DFT results

Cr₄MgO₈ [No. 216] (+1% biaxial strain in the (001) plane, other dimensions held) was studied in PBE, where its magnetic moment equals 0.77 μB/atom.
Within PBE, NiFe₃B₄ [No. 31] is found to have a magnetic moment of 0.30 μB/atom.
Within LDA, antiperovskite SnCo₃C is found to have a magnetic moment of 0.18 μB/atom.
Within BLYP, CrZn₂Ge₂ [No. 44] (remark: doubtful: it relaxed to a cell whose proportions differ from the given one's by over 8%) is found to have a magnetic moment of 0.72 μB/atom.
AlFeLa₂O₆ [No. 123] was studied in PBE (remark: doubtful), where its magnetic moment equals 0.24 μB/atom.
Within PBE+U, EuGd2Se4 [I-42d] is found to have a magnetic moment of 3.00 μB/atom.
iron diantimonide (FeSb₂) [No. 205] was studied in r²SCAN, where its magnetic moment equals 0.65 μB/atom.
In experiments on unstrained Fe0.5Ni0.5 (alloy, Fm-3m), the saturation moment per atom is 1.69 μB (experimental value quoted from Swartzendruber et al.). L10 FeNi [No. 123] (-1% biaxial strain in the (001) plane) was studied in r²SCAN, where its magnetic moment equals 1.69 μB/atom.
Within PBEsol, CoNi2Cu2 [R3m] (-1.5% biaxial strain in the (0001) plane) is found to have a magnetic moment of 0.43 μB/atom.
Mn3NiN [P-4m2] was studied in r²SCAN, where its magnetic moment equals 0.00 μB/atom.
Within LDA, ZnFeO2 [P4/mmm] is found to have a magnetic moment of 0.68 μB/atom.
L21 Ni₂MnGe (at 10 GPa) was studied in PBE, where its magnetic moment equals 0.95 μB/atom.
VHfO₄ [No. 115] was studied in revTPSS, where its magnetic moment equals 0.17 μB/atom.
Within r²SCAN, 1T-vanadium(IV) telluride is found to have a magnetic moment of 0.43 μB/atom.
Within vdW-DF, NaMnO2 [P-1] (+0.5% uniaxial strain along [001]) is found to have a magnetic moment of 0.00 μB/atom.
Within PBE+U, VNiTl₂O₄ [No. 74] is found to have a magnetic moment of 0.37 μB/atom.